Simulation summary

According to PET-OMat-S (machine-learned potential), Fe₃CoPt₄Ni₄ [Pmm2, no. 25] has a Voigt–Reuss–Hill shear modulus of 93.25 GPa, a VRH-averaged elastic modulus E of 220.0 GPa, a Poisson's ratio (Hill) of 0.180, a polycrystalline longitudinal sound velocity of 4.223 km/s, a transverse wave speed cT in a polycrystalline solid of 2.639 km/s and a Debye temperature derived from elastic moduli of 369.7 K. At the SCAN level, Tl₂Ga₂SeTe₃ [Cmcm, no. 63] (remark: doubtful: it includes the strain energy of another functional's geometry) shows an energy relative to the Fmm2 ordering of -1.204 meV/atom. According to DFT-LDA, PI3 [P63] has a lowest zone-center optical phonon frequency (negative if imaginary) of 36.01 cm^-1. At the DFT-LDA level, In₃Ga₃S₂Se₄ [Cm, no. 8] (uniaxial strain ε = -3% along [100]) (remark: doubtful: the gap is so narrow that the bands may be inverted) shows a hole effective mass mh* harmonically averaged over directions of 0.097 m_0. At the PET-MAD-S 1.6 (machine-learned potential) level, VSi2 [I4/mmm] shows a lowest zone-center optical phonon frequency (negative if imaginary) of 341.4 cm^-1. According to PET-OMat-S (machine-learned potential), NaNbS2 [P63/mmc] (on the lattice of NaNbSe2) has an elastic stiffness coefficient c44 of 18.73 GPa. According to MEAM (force field), AlN (aluminum nitride) [Fm3̄m, no. 225] (under biaxial strain of -4.5% in the (110) plane) (remark: without LO-TO splitting) has a highest-frequency Γ mode without LO–TO splitting of 709 cm^-1. Measurements on AlN (F-43m) find a highest zone-centre phonon of 646 cm⁻¹ (film, infrared spectroscopic ellipsometry). At the DFT (PBEsol) level, TiMoN₂ [P6̄m2, no. 187] (ordered P6̄m2 structure with 6% unlike-atom pairs) (remark: doubtful: it includes the strain energy of another functional's geometry) shows an E_rel (reference: P6̄m2 ordering, 12% unlike pairs) of 9.318 meV/atom. At the DFT (r2SCAN) level, Cu₈SbAs₃ [Amm2, no. 38] (under biaxial strain of -0.5% in the (010) plane) shows a volume per atom of 14.5 Å³ per atom. According to PET-OMAD-S (machine-learned potential), Al₂CS [P3m1, no. 156] has a formation energy per atom of -0.45 eV atom⁻¹. At the DFT (PBEsol) level, rutile vanadium dioxide shows a unit-cell parameter a of 4.554 Å, a unit-cell edge length c of 2.816 Å, a crystal density of 4.717 g cm⁻³, a mean nearest-neighbour distance of 1.913 Å, a shortest O nearest-neighbour distance of 1.913 Å and a d_max from O to its first coordination shell of 1.925 Å. Experiment gives it a = 4.55, c = 2.87 Å (rutile type) and a density of 4.65 g/cm³ (C4 (rutile type)). According to DFT (PBE), Li₂CdSiO₄ [C222₁, no. 20] ([001] axis strained by +1.5%, remaining dimensions unchanged) has an energy difference ΔE with respect to the unstrained lattice of 0.794 meV/atom and a stress along the uniaxial loading direction (positive for tension) of 1.752 GPa.